Simulation summary

Formula & Symmetry & System & Functional & Remark & E_f [eV/atom] & experiment \\
\hline
K2PdF3Br & Amm2 & - & WC & - & -2.03 & - \\
NbPtS2Se2 & Pm & - & rev-vdW-DF2 & - & -0.63 & - \\
Sr2NaO2I & R-3m & - & SevenNet-l3i5 (machine-learned potential) & - & -2.06 & - \\
rubidium silver hydride (Rb3AgH4) & Imm2 & - & r²SCAN & - & -0.15 & - \\
KF2H & R-3m & - & r²SCAN & - & -2.42 & KF2H (tetragonal, I4/mcm): formation enthalpy = -920.1 kJ/mol, or -2.384 eV/atom (298 K) \\
Mg2Zn3S5 & I-4m2 & - & HSE & - & -1.18 & - \\
intermetallic Sc2Ag & I4/mmm & - & r²SCAN & - & -0.15 & - \\
IrAu3 & Pm-3m & - & GGA-PBEsol & - & 0.38 & - \\
VMo3Se6Te2 & P3m1 & - & mBEEF & doubtful: it includes the strain energy of another functional's geometry & -0.53 & - \\
intermetallic NbW5Mo2 & P42/mmc & - & HSE & doubtful: it includes the strain energy of another functional's geometry & -0.04 & - \\
Hf4InGa & Cmmm & - & PET-MAD-S 1.6 (machine-learned potential) & - & -0.25 & - \\
cubic perovskite KTaO3 & - & Pm-3m starting model & RPA@r²SCAN & - & -2.88 & formation enthalpy = -1408 kJ/mol (perovskite, powder, calorimetry) \\
intermetallic MgFeIrSn & F-43m & - & GGA-PBEsol & - & -0.10 & - \\
C3H5AuFAs & P21/m & - & DFT-LDA & doubtful: it includes the strain energy of another functional's geometry & 0.00 & - \\
Pt2NiAl3 & Ibam & - & r²SCAN & - & -0.71 & - \\
Sc2SnSb & Cmcm & - & OFR2 & - & -0.85 & - \\
intermetallic Pt2NiZn & Pmmm & ferromagnetic configuration & GGA-PBEsol & - & -0.29 & - \\
strontium rhenium fluoride (SrReF6) & R-3m & - & AM05 & doubtful: it includes the strain energy of another functional's geometry & -2.62 & - \\
Na2LiSbSe4 & I-4 & - & PET-OMat-S (machine-learned potential) & - & -0.74 & - \\
lanthanum yttrium aluminum oxide (LaYAl2O6) & Pmma & Pmma ordering, 33% unlike pairs & r²SCAN & - & -3.67 & - \\
MgPd4O8 & R-3m & - & GGA-PBEsol & - & -0.70 & - \\
Ba4AsTe2I & I4/mmm & - & r²SCAN & - & -1.94 & - \\
MgTaRu2 & P4/mmm & - & optPBE-vdW & - & -0.37 & - \\
intermetallic GdAg2Zn & C2/c & - & GGA-PBEsol & - & -0.28 & - \\